| Crystal | Symmetry | Case | Theory | Remark | Result | measured |
|---|---|---|---|---|---|---|
| silver aluminum sulfide (AgAlS2) | P3m1 | ε_biax = +0.5% in the (10-10) plane | B1WC | - | calculated lowest direct bandgap 2.825 eV | unstrained AgAlS2 (chalcopyrite, I-42d): band gap = 3.13 eV |
| Al1 Ga2 P1 Sb2 | P3m1 | ε_biax = -1% in the (10-10) plane | HISS | - | energy difference ΔE with respect to the unstrained lattice 2.377 meV atom⁻¹; mean in-plane stress σ_∥ (positive = tensile) -1.501 GPa | - |
| Br2 Cs1 F1 Sn1 | P21/m | - | PET-MAD-S 1.6+D3(BJ) (machine-learned potential) | - | G_H 8.27 GPa; isotropic Young's modulus in the Voigt–Reuss–Hill (VRH) scheme 21.45 GPa; Poisson's ratio (Voigt–Reuss–Hill average) 0.297; polycrystalline P-wave velocity 2.482 km/s; polycrystalline shear wave velocity 1.333 km/s; Debye temperature Θ_D from the average sound velocity 141.5 K | - |
| Br2 Cl2 Rb2 Zn1 | I4/mmm | - | LDA+U | - | m_e* 0.43 m₀ | - |
| ZnC2N2S2 | C2/m | - | BEEF-vdW | - | m_e* 1.42 m₀ | - |
| Mo-Pt-Al compound MoPtAl2 | P4/mmm | ε_biax = -3% in the (001) plane | PET-MAD-S 1.6 (machine-learned potential) | - | energy difference ΔE with respect to the unstrained lattice 28.85 meV atom⁻¹; mean in-plane stress σ_∥ (positive = tensile) -11.68 GPa | - |
| C1 Hf3 N3 Ta1 | Pm-3m | - | DFT (LDA) | - | E_f -1.68 eV/atom | - |
| ordered CdS0.8Se0.2 | Cm | +1.5% axial strain in the [010] direction | PET-OMat-S (machine-learned potential) | - | V/N 27.0 Å3/atom | - |
| rock-salt LaO | Fm-3m | +1.5% biaxial strain in the (001) plane | DFT (LDA) | - | in-plane ρλ product 8.951 10⁻¹⁶ Ω m²; product of resistivity and electron mean free path along the c direction 8.612 10⁻¹⁶ Ω m² | - |
| zinc vanadium oxide (ZnV2O6) | Amm2 | - | DFT-PBEsol | - | E_f -2.11 eV/atom | - |
| YZrInAl | P4mm | - | DFT-r2SCAN | - | E_f -0.40 eV/atom | - |
| indium nitride (InN) | F-43m | under an applied pressure of 5 GPa | DFT-PBEsol | without LO-TO splitting | highest-frequency Γ mode without LO–TO splitting 476 cm-1 | InN (F-43m): highest zone-centre phonon = 457 cm⁻¹ (film, Raman scattering) |
| ordered AlAs0.25P0.75 | P3m1 | - | r²SCAN+D3(BJ) | - | hole effective mass m_h* harmonically averaged over directions 0.397 m₀ | - |
| lanthanum manganese silicide (LaMnSi3) | I4mm | - | WC | - | calculated band gap 0.00 eV | - |
| Al1 B3 Ga1 N5 | R3m | ε_biax = -0.75% in the (0001) plane | DFT-r2SCAN | - | total (electronic + ionic) dielectric constant 9.5 | - |
| HfReSi | P-62m | - | DFT (LDA) | - | V/N 15.2 Å3/atom | - |
| nickel cobalt antimonide (Ni6CoSb) | P-6m2 | - | DFT-r2SCAN | - | density of electronic states g(E) within roughly 0.2 eV on either side of the Fermi level 1.052 states/eV per atom; spin polarization near the Fermi level -60.89 %; maximum site-projected spin moment 2.142 μB | - |
| RbYIn2I6 | R3 | - | DFT-r2SCAN | - | total (electronic + ionic) dielectric constant 11.6 | - |
| Mg-Ta-Ir compound MgTaIr2 | Pmmm | - | DFT-r2SCAN | - | bulk modulus K 203 GPa | - |
| P2 Sn2 Te5 | P-3m1 | at the lattice parameters of Ge2P2Te5 | r²SCAN+rVV10 | - | lowest q = 0 optical phonon frequency ν_opt (minus sign if imaginary) -71.99 cm-1 | - |
| Ni3Pd3In2Sn4 | Imm2 | - | r²SCAN+rVV10 | - | density of electronic states g(E) within roughly 0.4 eV on either side of the Fermi level 0.367 states/eV per atom; ΔE_mix vs. P6/mmm Ni3InSn2 and P6/mmm Pd3InSn2 28.12 meV atom⁻¹ | - |
| Ta-Ir compound TaIr | P4/mmm | +1.5% axial strain in the [100] direction | DFT (LDA) | - | calculated band gap 0.00 eV | - |
| famatinite Cu3SbS4 | - | - | DFT-HSE06 | - | V/N 19.7 Å3/atom | volume = 19.55 Å³/atom (diffraction) |
| potassium lithium selenide (KLiSe) | Pnma | - | optPBE-vdW | - | V/N 24.4 Å3/atom | KLiSe (P4/nmm): volume = 24.62 Å³/atom (diffraction) |
| TaTi2Al4 | I4/mmm | - | DFT-PBEsol | - | E_f -0.27 eV/atom | - |
| Sc4Se3O4 | Amm2 | - | PBEsol0 | - | V/N 14.8 Å3/atom | - |
| Ti3WRu4 | Pmmm | - | r²SCAN+SOC | - | density of electronic states g(E) within roughly 0.2 eV on either side of the Fermi level 0.793 states/eV per atom | - |
| strontium mercury indium germanide (SrHgIn2Ge) | I4mm | - | optB88-vdW | doubtful | density of electronic states g(E) within roughly 0.2 eV on either side of the Fermi level 0.310 states/eV per atom | - |
| Ir-In compound Ir3In | Pm-3m | - | sX-LDA | - | V/N 14.7 Å3/atom | - |
| potassium cesium lithium sulfide (KCsLi2S2) | P4mm | - | DFT-HSE06 | - | calculated lowest direct bandgap 3.575 eV | - |
| L21 MnPd2In | - | ε_biax = +0.75% in the (001) plane | DFT-PBEsol | - | V/N 15.7 Å3/atom | - |
| chalcopyrite ZnSiP2 | I-42d | - | PET-OMAD-S (machine-learned potential) | - | E_f -0.32 eV/atom | formation enthalpy = -123.9 kJ/mol |